Benchmark for C14H4O6 (P21/c)

Volume
- calculated, r2SCAN+rVV10: 9.95 Å³/atom
- expt.: 10.51 Å³/atom (296 K, diffraction)